{"compound": "Cl6CsFeMn", "space_group": "P312", "method": "WC", "remark": "not the ground state; doubtful: the smearing may have much effect on the result", "largest spin moment on one atom [μB]": 4.468}
{"compound": "NbPt6Zn", "space_group": "P4/mmm", "method": "DFT-r2SCAN", "volume [Å³ per atom]": 15.2}
{"compound": "BiF6NS2", "space_group": "Cmmm", "system": "+1.5% shear, axes [100] and [010]", "method": "EV93", "calculated smallest direct gap [eV]": 2.240}
{"compound": "K2CrSe2", "space_group": "Ibam", "method": "DFT-r2SCAN", "remark": "not the ground state", "calculated band gap [eV]": 0.00}
{"compound": "CuS3SnY", "space_group": "P2_1/m", "method": "DFT-PBEsol", "formation energy [eV per atom]": -1.12}
{"compound": "Mg4O12TiZr3", "space_group": "P4/mmm", "system": "pressurized to 2 GPa", "method": "DFT-PBEsol", "mean electron effective mass [electron masses]": 0.27}
{"compound": "As6Cu6Hf2Ti", "space_group": "P-31m", "method": "PET-MAD-S 1.6 (machine-learned potential)", "remark": "without LO-TO splitting", "highest zone-center phonon frequency [cm⁻¹]": 254}
{"compound": "O2Pu2Te", "space_group": "P-3m1", "method": "MACE-MPA-0 (machine-learned potential)", "bulk modulus [GPa]": 91}
{"compound": "F2FeS6", "space_group": "P-1", "system": "FM state", "method": "rev-vdW-DF2", "mean electron effective mass [electron masses]": 2.57}
{"compound": "Si2Ge3", "space_group": "R3m", "system": "at 4.5 GPa", "method": "PET-OMAD-S (machine-learned potential)", "volume [Å³ per atom]": 20.4}
{"compound": "Cr2Cu2Pb2S5Te", "space_group": "Pm", "method": "PBEsol+DMFT", "largest lasting moment of a d shell in the paramagnet [μB]": 3.217, "largest instantaneous moment of a d shell [μB]": 3.424}
{"compound": "Fe2Ni5Pd5", "space_group": "Pmm2", "system": "Pmm2 order with 38% unlike pairs", "method": "PET-OMat-S (machine-learned potential)", "formation energy [eV per atom]": -0.04}
{"compound": "Y3PbC", "space_group": "Pm-3m", "method": "TM", "volume [Å³ per atom]": 23.3}
{"compound": "NaTlHg2Sb2", "space_group": "P-3m1", "method": "DFT-r2SCAN", "volume [Å³ per atom]": 29.8}
{"compound": "BaSi2 (barium disilicide)", "space_group": "P4_332", "system": "+2.4% (001) biaxial strain, out-of-plane dimension fixed", "method": "DFT-r2SCAN", "calculated smallest direct gap [eV]": 0.188, "experiment": "BaSi2 (Pnma): smallest direct gap = 1.39 eV (film, 500 nm, 295 K, direct absorption edge from photocurrent spectrum)"}
{"compound": "Au2Cu2O3", "space_group": "I4_1/amd", "method": "mBEEF", "spin polarisation near the Fermi level [%]": -9.06}
{"compound": "HfNi4ScSi2", "space_group": "Amm2", "method": "DFT-HSE06", "calculated band gap [eV]": 0.00}
{"compound": "AgCN (silver cyanide)", "space_group": "P6mm", "method": "rev-vdW-DF2", "extinction coefficient at 193 nm": 0.740}
{"compound": "Co3Mn", "space_group": "P4/mmm", "method": "DFT (LDA)", "remark": "doubtful: it includes the strain energy of another functional's geometry", "formation energy [eV per atom]": 0.18}
{"compound": "Cd3Se2Sn2Te3", "space_group": "C2/m", "method": "HISS", "calculated band gap [eV]": 0.00}
{"compound": "Mn2Pu", "space_group": "Fd-3m", "method": "DFT-PBEsol", "volume [Å³ per atom]": 12.9}
{"compound": "MoO2", "space_group": "Fm-3m", "method": "DFT-PBEsol", "formation energy [eV per atom]": -1.78, "experiment": "MoO2 (P21/c): formation enthalpy = -588.9 kJ/mol (298 K)"}
{"compound": "C4H8N3O4As", "space_group": "P1", "system": "at 2 GPa", "method": "rVV10", "calculated smallest direct gap [eV]": 3.281}
{"compound": "Rb2I3BrF2", "space_group": "Amm2", "system": "Amm2 order with 0% unlike pairs", "method": "DFT-HSE06", "energy relative to the I4mm order [meV/atom]": 25.97}
{"compound": "C28H24N2O4S4", "space_group": "P-1", "system": "pressurized to 3 GPa", "method": "rVV10", "remark": "doubtful: the cell isn't fully relaxed", "calculated smallest direct gap [eV]": 1.011}
{"compound": "Cl6SnZn", "space_group": "P312", "method": "N12-SX", "calculated band gap [eV]": 2.60}
{"compound": "As2In3Sb", "space_group": "Immm", "system": "biaxial ε∥ = +3%, (001) plane", "method": "DFT-HSE06", "density of states within about 0.2 eV of the Fermi level [states/eV per atom]": 0.508, "energy relative to the unstrained cell [meV/atom]": 10.99, "mean in-plane stress, positive in tension [GPa]": 2.139}
{"compound": "SSeSn6Te4", "space_group": "Cm", "method": "DFT-PBEsol", "mean distance from the Sn site to its first shell of neighbours [Å]": 3.029}
{"compound": "MnRh4Zr5", "space_group": "P4/mmm", "method": "DFT-PBEsol", "volume [Å³ per atom]": 16.9}
{"compound": "AgGaS2", "space_group": "P-4m2", "system": "on the lattice of AgGaSe2", "method": "DFT-r2SCAN", "elastic constant C33 [GPa]": 54.47, "elastic constant C44 [GPa]": 24.03, "Poisson's ratio (Hill average)": 0.221, "longitudinal speed of sound in a polycrystal [km/s]": 3.892, "transverse speed of sound in a polycrystal [km/s]": 2.329, "elastic Debye temperature [K]": 263.1, "experiment": "unstrained AgGaS2 (I-42d): Poisson's ratio = 0.37, Debye temperature = 255 K"}
{"compound": "NbPd12TiV2", "space_group": "I4/mmm", "method": "DFT-r2SCAN", "density of states within about 0.4 eV of the Fermi level [states/eV per atom]": 0.474, "largest spin moment on one atom [μB]": 1.890}
{"compound": "Ba3Ge2O6Sr", "space_group": "P-3m1", "system": "+2% (10-10) biaxial strain, out-of-plane dimension fixed", "method": "DFT-HSE06", "remark": "doubtful", "mean electron effective mass [electron masses]": 0.96}